Calculated properties

[DFT (r2SCAN)] Bi₂In₃Au₉Sb (space group R3), 4 GPa: lattice constant a = 7.960 Å, lattice constant c = 17.96 Å, density = 13.43 g/cm³, mean distance to the nearest neighbour = 2.744 Å, shortest distance from In to its first shell of neighbours = 2.731 Å, longest distance from In to its first shell of neighbours = 3.484 Å
[DFT (r2SCAN)] VPd5 (space group Cmmm): lattice constant a = 3.884 Å, lattice constant b = 11.66 Å, lattice constant c = 3.899 Å, density = 10.97 g/cm³, mean distance to the nearest neighbour = 2.710 Å, shortest distance from V to its first shell of neighbours = 2.702 Å
[DFT (r2SCAN)] PdCu2 (space group C2/m), at 16 GPa: lattice constant a = 9.029 Å, lattice constant b = 2.673 Å, lattice constant c = 6.184 Å, density = 11.04 g/cm³, mean distance to the nearest neighbour = 2.444 Å, mean distance from the Pd site to its 12 nearest neighbours = 2.613 Å
[hybrid DFT (HSE06)] ordered PtSn₀.₅Ge₀.₅Se (space group P2₁), (001) in-plane biaxial strain of -3%: lattice constant a = 5.973 Å, lattice constant b = 5.945 Å, lattice constant c = 6.319 Å, density = 10.95 g/cm³, mean distance to the nearest neighbour = 2.484 Å, shortest distance from Pt to its first shell of neighbours = 2.460 Å
[DFT (PBEsol)] PbMgSSe (space group P6̄m2), (0001) in-plane biaxial strain of -0.8%: lattice constant a = 3.888 Å, lattice constant c = 13.89 Å, density = 6.255 g/cm³, mean distance to the nearest neighbour = 2.788 Å, shortest distance from Se to its first shell of neighbours = 2.712 Å, longest distance from Se to its first shell of neighbours = 3.036 Å
[DFT (r2SCAN)] NbW5Mo (space group Fmm2): lattice constant a = 3.178 Å, lattice constant b = 4.498 Å, lattice constant c = 31.57 Å, density = 16.31 g/cm³, mean distance to the nearest neighbour = 2.735 Å, shortest distance from W to its first shell of neighbours = 2.729 Å
[DFT (r2SCAN)] Nb5V2 (space group I4/mmm), -2.4% biaxial strain in the (001) plane: lattice constant a = 3.148 Å, lattice constant c = 23.07 Å, density = 8.230 g/cm³, mean distance to the nearest neighbour = 2.741 Å, shortest distance from V to its first shell of neighbours = 2.629 Å, longest distance from V to its first shell of neighbours = 3.338 Å
[DFT (PBEsol)] Cs2NaTbCl6 (space group Fm-3m): lattice constant a = 10.68 Å, density = 3.604 g/cm³, mean distance to the nearest neighbour = 2.859 Å [measured: a = 10.764 Å (powder X-ray diffraction)]
[DFT (r2SCAN)] Hg₂MgPb₃Te₆ (space group Cmmm), 8 GPa: lattice constant a = 6.067 Å, lattice constant b = 17.94 Å, lattice constant c = 6.079 Å, density = 9.097 g/cm³, mean distance to the nearest neighbour = 2.935 Å, shortest distance from Te to its first shell of neighbours = 2.798 Å
[hybrid DFT (HSE06)] ordered Hf₀.₂₅Zr₀.₂₅Ti₀.₅Se₂, free-standing 2D crystal: lattice constant a = 7.333 Å, lattice constant b = 12.71 Å, mean distance to the nearest neighbour = 2.584 Å, height between the outermost atoms = 3.107 Å, shortest distance from Ti to its first shell of neighbours = 2.567 Å, longest distance from Ti to its first shell of neighbours = 2.573 Å
[DFT (r2SCAN)] tantalum disilicide (space group C2/m), -3% [001] uniaxial strain: lattice constant a = 9.402 Å, lattice constant b = 2.815 Å, lattice constant c = 7.958 Å, density = 8.225 g/cm³, mean distance to the nearest neighbour = 2.574 Å, shortest distance from Si to its first shell of neighbours = 2.519 Å [measured: unstrained TaSi2 (P6222): density = 9.08 g/cm³]
[DFT (r2SCAN)] Co₃V (space group P6₃/mmc): lattice constant a = 4.924 Å, lattice constant c = 12.00 Å, density = 9.006 g/cm³, mean distance to the nearest neighbour = 2.425 Å, shortest distance from V to its first shell of neighbours = 2.424 Å, longest distance from V to its first shell of neighbours = 2.503 Å [measured: a = 5.032, c = 12.27 Å (diffraction)]
[DFT (r2SCAN)] Cu₁₃Pd₂ (space group P1̄), (001) in-plane biaxial strain of +1.5%: lattice constant a = 5.806 Å, lattice constant b = 5.856 Å, lattice constant c = 6.285 Å, density = 9.513 g/cm³, mean distance to the nearest neighbour = 2.513 Å, shortest distance from Cu to its first shell of neighbours = 2.499 Å
[DFT (PBEsol)] AgCuPt₂Mn₄ (space group C222): lattice constant a = 5.302 Å, lattice constant b = 7.739 Å, lattice constant c = 5.314 Å, density = 11.90 g/cm³, mean distance to the nearest neighbour = 2.619 Å, shortest distance from Ag to its first shell of neighbours = 2.651 Å
[DFT (r2SCAN)] ordered Sr₀.₅Ca₀.₅CuAs (space group P3̄m1): lattice constant a = 4.207 Å, lattice constant c = 8.254 Å, density = 5.312 g/cm³, mean distance to the nearest neighbour = 2.678 Å
[hybrid DFT (HSE06)] ordered AgCd₀.₅Zn₁.₅GaS₄ (space group P1), 2 GPa: lattice constant a = 6.386 Å, lattice constant b = 6.649 Å, lattice constant c = 7.881 Å, density = 4.566 g/cm³, mean distance to the nearest neighbour = 2.324 Å, shortest distance from Ag to its first shell of neighbours = 2.503 Å